HgZn3Se2Te2 (R3m); SCAN+rVV10; cell volume per atom 26.5 Å3/atom
GaPO4 (I-4), +0.5% uniaxial strain along [110]; PBEsol+D3; cell volume per atom 13.5 Å3/atom [experiment: unstrained GaPO4 (P3121): volume = 12.60 Å³/atom (173 K, diffraction)]
Ti2PtAl3 (Cmmm); EAM (force field) (remark: doubtful: it relaxed to a cell whose proportions differ from the given one's by over 8%); cell volume per atom 16.5 Å3/atom
ZrV3P2 (I4mm); LDA; cell volume per atom 13.6 Å3/atom
Au2ZnGeS4 (I-42m); r²SCAN; cell volume per atom 21.2 Å3/atom
ScTlSnBr6 (P312), -0.75% uniaxial strain along [1-100]; r2SCAN+rVV10; cell volume per atom 34.8 Å3/atom
HfAg2 (P4/nmm); PBEsol; cell volume per atom 18.3 Å3/atom
CaCo2O6 (P-31m); r²SCAN; cell volume per atom 11.2 Å3/atom
ScAl4As5 (I-4); AM05; cell volume per atom 24.0 Å3/atom
MgPb5SSe5 (P2/m), +3% biaxial strain in the (001) plane; LDA; cell volume per atom 26.3 Å3/atom
Mg4ZnO5 (Immm), at 4 GPa; PET-OMAD-S (machine-learned potential); cell volume per atom 9.2 Å3/atom
wurtzite AlN (P63mc); N12; cell volume per atom 10.1 Å3/atom [experiment: volume = 10.43 Å³/atom (diffraction)]